When L12 LuPt₃ [Pm-3m] is calculated with optB88-vdW, the atomic volume is 17.0 Å³/atom. As measured, it has a volume of 16.33 Å³/atom (diffraction). When zinc blende silicon carbide (+4.5% [111] uniaxial strain) is calculated with CHGNet 0.3.0 (machine-learned potential), the strain energy per atom is 15.07 meV atom⁻¹ and the uniaxial stress (tension positive) is 10.57 GPa. When trigonal AlNbCN [P3m1] is calculated with vdW-DF-C09, the theoretical bandgap energy is 0.00 eV. When rock salt barium telluride is calculated with PBEsol, the atomic volume is 41.9 Å³/atom. When it is measured, the volume is 42.62 Å³/atom (diffraction). We ran PBEsol on HfTi3N2 [Amm2] and found that its longitudinal wave velocity of the polycrystalline aggregate is 7.004 km s⁻¹, its speed of sound (shear waves, polycrystal) is 3.957 km s⁻¹ and its elastic Debye temperature θD is 560.1 K. When tetragonal TaSi₂C₃ [I-4m2] is calculated with PBEsol, the E_f is 0.08 eV per atom. We ran PET-OMAD-S (machine-learned potential) on tetragonal ZrScRu₂ [P4/mmm] and found that its speed of sound (shear waves, polycrystal) is 2.875 km s⁻¹ and its elastic Debye temperature θD is 377.6 K. We ran PBEsol on chalcopyrite ZnSnAs2 [I-42d] and found that its G_VRH is 31.98 GPa, its VRH Young's modulus is 81.64 GPa, its elastic constant C11 is 88.37 GPa, its elastic constant C12 is 47.22 GPa, its elastic constant C13 is 46.55 GPa and its elastic constant C33 is 90.60 GPa. Measurements on it find a Young's modulus of 98 GPa. We ran PBEsol+SOC on tetragonal ZrTaAl₂ [P4/mmm] and found that its density of states N(E) averaged over approximately EF ± 0.2 eV is 0.551 states/eV per atom. When LaZn5 [P6/mmm] is calculated with PET-OMAD-S (machine-learned potential), the elastic constant C44 is 48.24 GPa, the Voigt-Reuss-Hill Poisson ratio ν_VRH is 0.287, the longitudinal wave velocity of the polycrystalline aggregate is 4.175 km s⁻¹, the speed of sound (shear waves, polycrystal) is 2.281 km s⁻¹ and the elastic Debye temperature θD is 292.6 K. When Ti2HfC2N [I4mm] is calculated with PBEsol, the bulk modulus is 264 GPa. When tetragonal La₂PTe [P4/mmm] is calculated with optB88-vdW (remark: doubtful), the density of states N(E) averaged over approximately EF ± 0.4 eV is 0.386 states/eV per atom. When fluorite-type platinum dialuminide [Fm-3m] (+1.5% (110) biaxial strain) is calculated with r2SCAN, the ρ(300 K) is 7.2 μΩ-cm. We ran PBEsol on rock salt potassium bromide and found that its atomic volume is 35.2 Å³/atom. As measured, KBr (Fm-3m) has a volume of 35.69 Å³/atom (diffraction). When LiF [Fm-3m] (at 15 GPa) is calculated with PET-OMAD-S (machine-learned potential), the atomic volume is 6.9 Å³/atom. As measured, LiF (Fm-3m) at ambient pressure has a volume of 8.17 Å³/atom (diffraction). We ran PET-OMAD-S (machine-learned potential) on tetragonal AgAl₃ [P4/mmm] and found that its G_VRH is 34.82 GPa, its VRH Young's modulus is 92.55 GPa, its elastic constant C11 is 140.6 GPa, its elastic constant C12 is 73.78 GPa, its elastic constant C13 is 56.08 GPa and its elastic constant C33 is 158.6 GPa. We ran PBEsol on cubic ZnO (zinc(II) oxide) [F-43m] (+1% (111) biaxial strain) and found that its bulk modulus is 140 GPa. Experiment gives unstrained ZnO (wurtzite, P63mc) a bulk modulus of 144 GPa (Voigt average from measured single-crystal stiffnesses). When TiNbCN [P4/mmm] is calculated with PBEsol, the bulk modulus is 308 GPa. When defect chalcopyrite mercury gallium telluride [I-4] is calculated with PBEsol, the atomic volume is 31.3 Å³/atom. We ran PBEsol on tetragonal Hf₂NbCN₂ [I4mm] and found that its atomic volume is 11.3 Å³/atom. We ran r2SCAN on cubic sodium selenoantimonate (+1.5% (001) biaxial strain) and found that its strain energy per atom is 1.630 meV atom⁻¹ and its mean biaxial stress (tension positive) is 0.590 GPa. We ran HSE06@PBE on B3 aluminium phosphide (+2.4% equibiaxial strain in (001), other strain components zero) and found that its theoretical minimum direct band gap is 3.648 eV. In the lab, unstrained AlP (F-43m) shows a smallest direct gap of 3.62 eV. We ran r2SCAN on cubic AgCuAl₂ [Fm-3m] (remark: without LO-TO splitting) and found that its highest Γ-point phonon frequency is 240 cm-1. When SrIr2 [Fd-3m] is calculated with MS2, the density of states N(E) averaged over approximately EF ± 0.2 eV is 0.994 states/eV per atom. When tetragonal ScInN₂ [P4/mmm] (at p = 12 GPa) is calculated with SCAN (remark: doubtful), the average electron effective mass is 0.37 m_0. We ran PET-MAD-S 1.6 (machine-learned potential) on cubic Ba₂MgWSe₆ [Fm-3m] and found that its softest optical mode frequency at q = 0 (negative if unstable) is -49.91 cm-1. We ran r2SCAN on Zr2N2S [P-3m1] (+3% biaxial strain in the (0001) plane) and found that its theoretical minimum direct band gap is 1.773 eV. When GaBNP [P3m1] (+3.6% biaxial strain in the (0001) plane) is calculated with AM05 (remark: doubtful: the gap is so narrow that the bands may be inverted), the hole effective mass mh* harmonically averaged over directions is 0.378 m_0. When antifluorite potassium telluride is calculated with r2SCAN, the average electron effective mass is 0.32 m_0. We ran AM05 on Ruddlesden-Popper barium orthostannate and found that its atomic volume is 16.3 Å³/atom. Experimentally, it has a volume of 16.17 Å³/atom (diffraction). We ran r2SCAN on face-centered cubic iridium (+3% equibiaxial strain in (001), other strain components zero) and found that its ρλ perpendicular to the c-axis is 3.799 10⁻¹⁶ Ω m², its bulk resistivity × MFP, c direction is 4.067 10⁻¹⁶ Ω m², its strain energy per atom is 63.45 meV atom⁻¹ and its mean biaxial stress (tension positive) is 22.12 GPa. We ran PBEsol on cubic GaB₃P₄ [P-43m] and found that its G_VRH is 112.5 GPa, its VRH Young's modulus is 265.9 GPa, its highest Γ-point phonon frequency of the simulation cell is 710.3 cm-1, its mixing energy relative to BP and GaP in the F-43m structure is 208.1 meV atom⁻¹, its Voigt-Reuss-Hill Poisson ratio ν_VRH is 0.182 and its HV (empirical estimate) is 16.99 GPa.